Calculated properties

MgCr2B2 (No. 139) by DFT-r2SCAN => bulk modulus 101 GPa
Sb2O5 (No. 15) by r²SCAN+rVV10 => bulk modulus 159 GPa
FeN (F-43m) by r²SCAN+rVV10 => bulk modulus 171 GPa; vs experiment: FeN (P63/mmc): bulk modulus = 185 GPa (single crystal, single-crystal synchrotron XRD in a diamond anvil cell)
L21 Pd2MnIn by DFT-r2SCAN => bulk modulus 137 GPa